Computed values

BaZn2As2 (Pnma), -1.5% uniaxial strain along [100]
functional: DFT (LDA)
V/N: 21.6 Å^3/atom
measured: unstrained BaZn2As2 (Pnma): volume 23.19 Å³/atom (diffraction)

LaNi3Pb2 (No. 191)
functional: DFT (PBE)
V/N: 20.3 Å^3/atom

Sr2TiSnO6 (No. 225)
functional: DFT (PBEsol)
V/N: 12.6 Å^3/atom

HfPN3 (No. 38)
functional: DFT (r2SCAN)
V/N: 14.1 Å^3/atom

hafnium monosilicide (HfSi) (No. 194)
functional: PET-OMAD-S (machine-learned potential)
V/N: 19.4 Å^3/atom
measured: HfSi (Pnma): volume 16.97 Å³/atom (diffraction)

ThGa2 (P6/mmm), +1.5% biaxial strain in the (0001) plane
functional: PET-OMat-S (machine-learned potential)
V/N: 22.7 Å^3/atom
measured: unstrained ThGa2 (P6/mmm): volume 22.17 Å³/atom (diffraction)

BaAlGe (No. 187)
functional: DFT (PBEsol)
V/N: 27.7 Å^3/atom

Ni3AgCu2Sn2 (Cmmm), -0.8% biaxial strain in the (100) plane
functional: PET-OMat-S (machine-learned potential)
V/N: 14.3 Å^3/atom

GaBP2 (No. 156), +1% biaxial strain in the (0001) plane
functional: DFT (PBEsol)
V/N: 15.9 Å^3/atom

TiW3Al2C2 (No. 164), P-3m1 order with 0% unlike pairs
functional: DFT (PBEsol)
V/N: 13.2 Å^3/atom

NaLiSbNbS6 (R3)
functional: DFT (PBE)
V/N: 25.5 Å^3/atom

CsCeO2 (P4/mmm), -1% uniaxial strain along [001]
functional: DFT (LDA)
V/N: 21.1 Å^3/atom

2H-tungsten(IV) selenide (No. 194), +2.4% biaxial strain in the (0001) plane
functional: DFT (LDA)
V/N: 20.3 Å^3/atom
measured: unstrained WSe2 (P63/mmc): volume 20.26 Å³/atom (diffraction)

Si2CGe (No. 115), -3% uniaxial strain along [100]
functional: DFT (PBE)
V/N: 15.2 Å^3/atom

Zr2Nb3CN4 (No. 71), -2% biaxial strain in the (001) plane
functional: DFT (PBE)
V/N: 11.2 Å^3/atom

ordered AlP0.5As0.5 (No. 156)
functional: SevenNet-0 (machine-learned potential)
V/N: 22.1 Å^3/atom

ordered In0.75Al0.25P (No. 217)
functional: DFT (PBEsol)
V/N: 19.2 Å^3/atom

Pd3AlPb2Cl2 (No. 44)
functional: optB88-vdW
V/N: 23.8 Å^3/atom

paraelectric LiNbO3 (R-3c)
functional: SevenNet-0+D3(BJ) (machine-learned potential)
V/N: 10.9 Å^3/atom
measured: volume 10.29 Å³/atom (diffraction)

RuNiGe (No. 194)
functional: DFT (PBE)
V/N: 13.4 Å^3/atom

delafossite copper indium oxide, -1% biaxial strain in the (0001) plane
functional: PET-OMat-S (machine-learned potential)
V/N: 14.0 Å^3/atom
measured: unstrained CuInO2 (R-3m): volume 13.60 Å³/atom (diffraction)

SrSnO2S (No. 123)
functional: SevenNet-0 (machine-learned potential)
V/N: 17.4 Å^3/atom

tetragonal La2CoO4 (I4/mmm), +1% biaxial strain in the (110) plane
functional: MACE-MPA-0 (machine-learned potential)
V/N: 13.9 Å^3/atom
measured: unstrained La2CoO4 (Cmce): volume 13.50 Å³/atom (diffraction)

ordered Ta0.5Nb0.5C (No. 12)
functional: DFT (r2SCAN)
V/N: 11.2 Å^3/atom

corundum-type manganic oxide
functional: MACE-MPA-0 (machine-learned potential)
V/N: 10.9 Å^3/atom
measured: Mn2O3 (Ia-3): volume 10.48 Å³/atom (diffraction)

ordered CsI0.5Br0.5 (No. 123)
functional: DFT (PBE)
V/N: 46.4 Å^3/atom

rock salt gallium monophosphide
functional: GFN1-xTB (tight binding)
V/N: 18.7 Å^3/atom
measured: GaP (F-43m): volume 20.24 Å³/atom (diffraction)

Mg2ZnO3 (No. 164)
functional: DFT (PBE)
V/N: 9.9 Å^3/atom

B1 holmium monoarsenide
functional: SevenNet-l3i5 (machine-learned potential)
remark: not the ground state
V/N: 24.4 Å^3/atom
measured: volume 24.00 Å³/atom (diffraction)

spinel MgGa2O4 (Fd-3m)
functional: SevenNet-0 (machine-learned potential)
V/N: 10.8 Å^3/atom

TaAl (No. 166)
functional: EAM (force field)
remark: doubtful: it relaxed to a cell whose proportions differ from the given one's by over 8%
V/N: 17.6 Å^3/atom

α-cristobalite SiO2 (P41212)
functional: DFT (r2SCAN)
V/N: 14.3 Å^3/atom
measured: volume 14.27 Å³/atom (296 K, diffraction)